Computed values

According to DFT (r2SCAN), the (010) face of orthorhombic Zr$_3$Ru$_2$OsB$_3$ (Amm2, No. 38) has a vacuum work function of 3.65 eV.
At the DFT (r2SCAN) level, tetragonal HfZr$_2$Ru$_2$Pd$_2$ (I4/mmm, No. 139) shows a ΔE$_f$ of -0.76 eV per atom.
At the hybrid DFT (HSE06) level, hexagonal Ho$_8$Ga$_{15}$Sb (P-6m2, No. 187) shows a density of 8.23 g/cm3 and an energy above the convex hull of competing phases of 44 meV per atom.
At the DFT (r2SCAN) level, monoclinic YNb$_2$C$_3$ (C2/m, No. 12) shows a K$_0$ of 239 GPa.
According to DFT (r2SCAN), the (111) face of orthorhombic HoPt (Cmcm, No. 63) has a surface energy of 1.17 J m-2.
At the the study of a defect in HSE06 (with r2SCAN's lattice and size correction) level, the H interstitial (H$_{i}$) in tetragonal InAl$_3$Sb$_4$ (I-42m, No. 121) shows an E$_C$ − E$_D$ (HSE06) of 0.85 eV, an E$_A$ − E$_{VBM}$ of the defect (HSE06) of 0.74 eV, a HSE06 trap depth of the deepest defect level, relative to the nearest band edge of 0.74 eV and a formation energy of interstitial H⁺ at the valence band maximum (HSE06, relative to H$_2$ gas) of 1.23 eV.
According to DFT (r2SCAN), the (021) face of orthorhombic TiNb$_2$Co$_2$NiSi$_3$ (Pnma, No. 62) (spin-unpolarized) has a vacuum work function of 3.85 eV.
According to DFT (r2SCAN), the (1-12) face of triclinic Bi$_8$In$_3$IrTa$_3$SbO$_{28}$ (P1, No. 1) (remark: may be polar) has a surface energy of 0.88 J m-2.
At the DFT (r2SCAN) level, the (0001) surface of Ba3ZnTa2O9 (P-3m1) (remark: may be polar) shows a surface energy of 1.63 J m-2.
According to r2SCAN+rVV10, rhombohedral Au (R-3c, No. 167) has a density of 18.33 g/cm3, an energy above the convex hull of competing phases of 54 meV per atom, a cohesive energy of 3.76 eV per atom and a DOS at E$_F$ of 0.26 per eV per atom. Measurements on Au (Fm-3m) find a cohesive energy of 368.2 kJ/mol (heat of sublimation). Measurements on Au (native gold, Fm-3m) find a density of 19.3 g/cm³.
At the DFT (r2SCAN) level, rhombohedral Ti$_3$Ge$_2$C$_2$ (R-3m, No. 166) shows a cell volume per atom of 13.1 Å^3/atom.
According to DFT (r2SCAN), the (101) face of triclinic Mg$_6$Cd$_6$Sn$_{12}$BiP$_{23}$ (P1, No. 1) (remark: may be polar) has a surface energy of 0.74 J m-2.
According to DFT (r2SCAN), RaBiO2(BO3) (P-62c) has a cell volume per atom of 14.8 Å^3/atom.
According to band alignment in G0W0 (on r2SCAN's bands), the (110) face of chalcopyrite BeSiAs$_2$ (I-42d, No. 122) has an E$_{vac}$ − E$_{VBM}$ (G0W0, lowest-energy surface) of 6.10 eV and an electron affinity from one-shot GW of 4.19 eV.
According to the study of doping limits (r2SCAN+rVV10, against HSE06's band edges), hexagonal SnSi$_7$ (P6$_3$mc, No. 186) has a p-type doping limit relative to the valence band maximum of -1.52 eV and an n-type doping limit below the conduction band minimum of -1.05 eV.
At the DFT (r2SCAN) level, the (112) face of triclinic MgMoO$_3$ (P-1, No. 2) shows a surface energy of 1.33 J m-2.
According to DFT (r2SCAN), the (0001) surface of SrCa3Zr16C12N8 (R-3m) has a surface energy of 1.53 J m-2.
At the DFT (r2SCAN) level, orthorhombic SrCa$_3$Cu$_4$N$_4$ (Imm2, No. 44) shows a cell volume per atom of 16.7 Å^3/atom.
According to r2SCANh, triclinic PbGe$_{51}$ (P1, No. 1) has a ΔE$_f$ of 0.06 eV per atom.
According to r2SCAN+rVV10, the (010) face of monoclinic Ra$_3$SnSi$_3$Se (Cc, No. 9) has an ionization potential of 3.25 eV.
According to DFT (r2SCAN), hexagonal Hf$_3$Be$_5$Si (P-6m2, No. 187) (element: Si) has an E$_{surf}$ for the lowest-energy termination of the most easily formed face of 2.23 J m-2, a Φ (lowest-energy face, lowest-energy termination) of 3.31 eV and a plan-view Si share of the lowest-surface-energy plane of 0.00 %.
According to DFT (r2SCAN), rhombohedral CsRb$_2$Bi$_2$Ta$_3$O$_{12}$ (R-3m, No. 166) has a ΔE$_f$ of -2.40 eV per atom.
According to hybrid DFT (HSE06), orthorhombic antiperovskite Ca$_3$SiO (Pnma, No. 62) has a calculated energy gap of 0.57 eV. Measurements on it find a band gap of 0.87 eV (powder, diffuse reflectance).
According to DFT (r2SCAN), cubic AgReO$_3$ (F-43m, No. 216) has a density of 8.38 g/cm3, an energy above the convex hull of competing phases of 224 meV per atom, a cohesive energy of 4.97 eV per atom and a DOS at E$_F$ of 0.30 per eV per atom.
At the hybrid DFT (HSE06) level, Zn14AuHf13O42 (P1) shows a density of 8.41 g/cm3 and an energy above the convex hull of competing phases of 99 meV per atom.
According to r2SCAN+rVV10, the (111) face of cubic Cs$_2$TeF$_6$ (Fm-3m, No. 225) has an ionisation energy I at the semilocal level of 5.47 eV and a semilocal EA of 0.96 eV.
According to HSE06+D3, triclinic CuIn$_4$SbF$_{20}$ (P-1, No. 2) (remark: the magnetic order is undecided) has a max. atomic moment of 1.28 μB, a spontaneous magnetization of 0.00 T and an energetic preference for ferromagnetism over the lowest-lying alternative ordering of -134 meV per magnetic atom.
At the r2SCAN+rVV10 level, rhombohedral W$_6$MoSe$_6$S$_8$ (R3, No. 146) shows a K$_0$ of 55 GPa.
According to DFT (r2SCAN), rhombohedral Zr$_4$Co$_7$Ga (R-3m, No. 166) has a G-modulus of 56 GPa and an E of 151 GPa.
According to DFT (r2SCAN), the (011) face of orthorhombic TaNi (Pmma, No. 51) has a vacuum work function of 4.44 eV.
According to hybrid DFT (HSE06), orthorhombic CdSiN$_2$ (Pna2$_1$, No. 33) has a calculated smallest direct gap of 3.34 eV.
At the r2SCAN+U level, monoclinic LiY$_{11}$W$_{12}$O$_{48}$ (Cm, No. 8) (remark: the magnetic order is undecided) shows a max. atomic moment of 0.44 μB, a spontaneous magnetization of 0.13 T and an energetic preference for ferromagnetism over the lowest-lying alternative ordering of 0.0 meV per magnetic atom.